Calculated properties

Formula, Space group, System, experimental value, Theory, Volume [Å³/atom]
Ni3Cu2Al5 intermetallic, P4/mmm, uniaxially strained by +1.5% along [110], -, PBE, 13
indium gallium nitride (In5GaN6), P3m1, +3% (0001) biaxial strain, -, PET-OMat-S (machine-learned potential), 16
Fe2Ni2N, P4/mmm, +2.4% biaxial strain in the (001) plane, -, MACE-MPA-0 (machine-learned potential), 11
Ga2NP, P-3m1, -, -, LDA, 13
indium aluminum arsenide (In2Al5As7), I-4m2, -1.5% (110) biaxial strain, -, PBEsol, 24
indium gallium phosphide (In3Ga2P5), R3m, -4.5% (0001) biaxial strain, -, LDA, 21
magnesium cadmium zinc sulfide (Mg2CdZnS4), Pm, -, -, PET-OMat-S (machine-learned potential), 23
Ni2Pb3O8, C2, -, -, PBE+U, 13
scandium indium gallium oxide (Sc2InGaO6), R3, "R3 site ordering, fraction of unlike pairs = 75%", -, PBE, 12
CsPbCl2Br perovskite, P4/mmm, +2.4% (100) biaxial strain, -, PBEsol+D3(BJ), 38
tantalum chromium aluminum carbide (TaCrAlC), P-3m1, -, -, MACE-MPA-0 (machine-learned potential), 13
MnP-type NiSi, Pnma, +0.5% uniaxial strain along [010], unstrained NiSi (Pnma): volume = 12.10 Å³/atom (diffraction), SevenNet-0 (machine-learned potential), 12
Zn2SSe, P3m1, -, -, PET-MAD-S 1.6 (machine-learned potential), 21
indium gallium aluminum phosphide (In2GaAlP4), R3m, pressurized to 1 GPa, -, r2SCAN+D3(BJ), 22
Pb2SeTe, Pm, -1.5% (010) biaxial strain, -, GFN1-xTB (tight binding), 28
Cd3Zn5S5Se3, Cm, -0.8% uniaxial strain along [010], -, PBE, 23
strontium lead hafnium oxide (SrPbHf2O6), P4/mmm, -, -, PBEsol, 14
ZrSnGeSi3N8, R3m, +2.4% uniaxial strain along [0001], -, r²SCAN, 10
lime (CaO), -, pressurized to 0.5 GPa, "CaO (Fm-3m) at ambient pressure: volume = 13.97 Å³/atom (293 K, diffraction)", SevenNet-0 (machine-learned potential), 14
Pb5C3Ge2, R3m, at 2 GPa, -, PET-OMat-S (machine-learned potential), 23
lanthanum silver oxide (LaAgO3), P63cm, -, -, r2SCAN+rVV10, 15
InGaPAs, P3m1, +2% (0001) biaxial strain, -, r2SCAN+D3(BJ), 25
LaSc2S4Br, P4/mmm, -, -, MACE-MPA-0 (machine-learned potential), 30
lithium chromium fluoride (Li2CrF6), P42/mnm, -, Li2CrF6 (P21/c): volume = 10.38 Å³/atom (diffraction), PBEsol, 10
FePTe3, R-3, -, -, rev-vdW-DF2, 23
SnWS3Se, P3m1, -, -, PBE+D3(BJ), 20
rutile SnO2, P42/mnm, -1% biaxial strain in the (110) plane, unstrained SnO2 (P42/mnm): volume = 11.92 Å³/atom (diffraction), r2SCAN+SOC, 12
PbSi3C2Ge2, Cm, -, -, MS2, 18
SnGeSi6O16, C2, +2% (010) biaxial strain, -, rigid-ion Morse (force field), 16
Hf4ZrO10, C2/m, at 2.5 GPa, -, SevenNet-l3i5 (machine-learned potential), 11
ScInAl2N4, Pm, +1% biaxial strain in the (100) plane, -, PBEsol, 13
TaWCrC, P-3m1, -2.4% uniaxial strain along [0001], -, PET-MAD-S 1.6 (machine-learned potential), 13